We ran HSE06 on Ag2CaS4Sn (space group No. 121) and found that its volume is 25.9 Å³ per atom.
We ran BEEF-vdW on PtCu3Al6 (space group P3m1) (-1.2% biaxial strain in the (0001) plane) and found that its volume is 15.2 Å³ per atom.
When O4PdPtRb2 (space group No. 38) ((100) in-plane biaxial strain of +1.2%) is calculated with SevenNet-0 (machine-learned potential), the volume is 23.0 Å³ per atom.
When A15 AlNb3 is calculated with PET-MAD-S 1.6 (machine-learned potential), the volume is 17.5 Å³ per atom.
We ran HSE06 on Ca2O7Ta2 (space group No. 227) and found that its volume is 12.9 Å³ per atom. Measurements on Ca2O7Ta2 (Fd-3m) find a volume of 12.67 Å³/atom (diffraction).
We ran r2SCAN on Ga2MoTa2 (space group No. 127) and found that its volume is 16.0 Å³ per atom.
We ran SCAN+rVV10 on BaPdIrSi2 (space group I-4m2) and found that its volume is 20.6 Å³ per atom.
We ran PBEsol on Al3AsSe4Zn (space group No. 1) and found that its volume is 23.6 Å³ per atom.
When Gd2S3-type O3Y2 (space group No. 62) (under 7.5 GPa) is calculated with r2SCAN, the volume is 12.3 Å³ per atom. In experiments on O3Y2 (Ia-3) at ambient pressure, the volume is 14.87 Å³/atom (diffraction).
When Hg3Mg5S7Se (space group No. 156) is calculated with SevenNet-l3i5 (machine-learned potential), the volume is 25.0 Å³ per atom.
When O6PtSr2Zr (space group No. 87) is calculated with PBEsol, the volume is 12.9 Å³ per atom.
We ran MEAM (force field) on D022 Pt3V (space group No. 139) ((100) in-plane biaxial strain of +1.5%) and found that its volume is 14.7 Å³ per atom. In the lab, unstrained Pt3V (I4/mmm) shows a volume of 14.58 Å³/atom (diffraction).
We ran PBEsol on Cd3Pb4S3Se4 (space group No. 160) and found that its volume is 24.5 Å³ per atom.
When CoGe2 (space group No. 140) is calculated with rVV10, the volume is 14.6 Å³ per atom.
We ran HSE06 on MgCdH4F8 (space group F222) and found that its volume is 9.5 Å³ per atom.
When Nb2Ga (space group I4/mmm) is calculated with PBEsol, the volume is 16.7 Å³ per atom.
We ran r2SCAN on O6Pb2ScTa (space group No. 123) and found that its volume is 13.5 Å³ per atom.
We ran PBEsol on Ba2HfO6Ta (space group No. 123) ((110) in-plane biaxial strain of -2%) and found that its volume is 13.5 Å³ per atom.
When V3W5 (space group No. 65) is calculated with PBEsol, the volume is 14.6 Å³ per atom.
When Xe (space group No. 225) (initial space group R-3m) is calculated with PBEsol+D3, the volume is 53.5 Å³ per atom.
We ran LDA on Mg3Cu4Al (space group I4/mmm) and found that its volume is 14.1 Å³ per atom.
When MoW (space group No. 35) ((001) in-plane biaxial strain of +1%) is calculated with r2SCAN, the volume is 16.0 Å³ per atom.
When NbRu4Al3 (space group Cmmm) (+1.6% biaxial strain in the (100) plane) is calculated with PBEsol, the volume is 14.0 Å³ per atom.
When Co2MnNi4Pd (space group No. 47) is calculated with PBEsol, the volume is 11.2 Å³ per atom.